[DFT-r2SCAN] La2MnGaO6 in C2/m: computed smallest direct band-gap energy Eg,dir = 1.19 eV
[DFT-r2SCAN] K2FeBeH6 in P-3m1, spin-unpolarized: computed smallest direct band-gap energy Eg,dir = 2.35 eV
[DFT-r2SCAN] Ti7Fe9Al2 in R-3m: density ρ = 6.00 g/cm^3, formation energy with respect to competing phases = 38 meV per atom, cohesive energy Ec = 4.80 eV atom⁻¹, electronic density of states at the Fermi level N(EF) = 0.51 per eV per atom
[DFT-r2SCAN] KCoS2 in I-42d: density ρ = 3.02 g/cm^3, formation energy with respect to competing phases = 49 meV per atom, cohesive energy Ec = 3.67 eV atom⁻¹, electronic density of states at the Fermi level N(EF) = 0.07 per eV per atom
[DFT-r2SCAN] EuPtGe in P213: density ρ = 9.99 g/cm^3, formation energy with respect to competing phases = -71 meV per atom, cohesive energy Ec = 4.93 eV atom⁻¹, electronic density of states at the Fermi level N(EF) = 0.46 per eV per atom
[DFT-r2SCAN] BaSrBe4P4 in C2/m: density ρ = 3.66 g/cm^3, formation energy with respect to competing phases = 3 meV per atom, cohesive energy Ec = 4.10 eV atom⁻¹
[r2SCAN+rVV10] RbRuO3 in R-3: density ρ = 5.04 g/cm^3, formation energy with respect to competing phases = 27 meV per atom, cohesive energy Ec = 4.61 eV atom⁻¹
[r2SCAN+U] Mn2V3O8 in R-3: density ρ = 4.35 g/cm^3, formation energy with respect to competing phases = 88 meV per atom
[r2SCAN+U] LuUCl8 in I-4 (remark: the magnetic order is undecided): maximum magnetic moment on an individual atom = 1.06 μ_B, saturation magnetization = 0.05 T, energy gain of the FM state over the most stable alternative spin configuration = 0.0 meV per magnetic atom
[DFT-PBE] RbVF3 in Pm-3m: formation enthalpy = -2.62 eV atom⁻¹
[r2SCAN+rVV10] Ba3Tb8C4Cl14 in P-3 (remark: 4f moments left out): net magnetic moment μ = 0.00 Bohr magnetons per atom
[DFT-HSE06] BeB2C2 in Pmmn: computed smallest direct band-gap energy Eg,dir = 1.65 eV
[r2SCAN+rVV10] NiAs-type CrSe: maximum magnetic moment on an individual atom = 3.69 μ_B, saturation magnetization = 1.23 T, unsigned degree of spin polarisation at EF = 100 %; vs measured: ordered moment = 2.9 μB (powder, for Cr, in the basal plane, neutron diffraction)
[optB86b-vdW] Rb2SrSbI in P4/nmm: atomic volume = 47.1 Å³ per atom
[DFT-r2SCAN] D019 La3Al: density ρ = 5.95 g/cm^3, cohesive energy Ec = 4.11 eV atom⁻¹, electronic density of states at the Fermi level N(EF) = 1.15 per eV per atom; vs measured: density = 5.971 g/cm³ (hexagonal, X-ray density)
[DFT-PBE] Cr3Si-type V3As: shear modulus = 109 GPa, Young's modulus E = 276 GPa
[DFT-r2SCAN] Ca12Mg7 in Im-3: formation enthalpy = 0.02 eV atom⁻¹
[HSEsol] LiZn2AlTe4 in I-4: formation enthalpy = -0.70 eV atom⁻¹
[DFT-r2SCAN] TlAg3O3 in P2/c: atomic volume = 16.1 Å³ per atom
[DFT-PBE] NbPS in Immm: shear modulus = 75.8 GPa, Young's modulus E = 192 GPa
[r2SCANh] Ag2MnTe2 in Cc: computed band gap = 1.79 eV
[DFT-PBEsol] Sc2TcRu in Fm-3m: net magnetic moment μ = 0.00 Bohr magnetons per atom
[DFT-r2SCAN] ruarsite (RuAsS) in P21/c: formation enthalpy = -0.59 eV atom⁻¹
[DFT-r2SCAN] LaNi4Ga2As2 in I4/mmm: density ρ = 8.07 g/cm^3, formation energy with respect to competing phases = 60 meV per atom, cohesive energy Ec = 4.41 eV atom⁻¹, electronic density of states at the Fermi level N(EF) = 0.50 per eV per atom
[DFT-HSE06] LaCuZnP2 in P3m1: computed smallest direct band-gap energy Eg,dir = 1.32 eV
[r2SCAN+U] MnSnO4 in Cmmm: atomic volume = 10.7 Å³ per atom
[DFT-r2SCAN] Li2MnH4 in I4/mmm: computed band gap = 1.18 eV
[DFT-r2SCAN] MnFe2As3 in P63/mcm: maximum magnetic moment on an individual atom = 3.19 μ_B, saturation magnetization = 0.00 T, unsigned degree of spin polarisation at EF = 0.0 %, energy gain of the FM state over the most stable alternative spin configuration = -66 meV per magnetic atom
[DFT-r2SCAN] BaRhAsH in P4/nmm: computed band gap = 0.00 eV
[DFT-r2SCAN] Li3TaO4 in C2/m: atomic volume = 9.3 Å³ per atom; vs measured: Li3TaO4 (C2/c): volume = 9.43 Å³/atom (293 K, diffraction)
[DFT-r2SCAN] LiOsAs in P4/nmm: atomic volume = 16.5 Å³ per atom
[DFT-r2SCAN] LaNiBi2 in P4/nmm: atomic volume = 26.3 Å³ per atom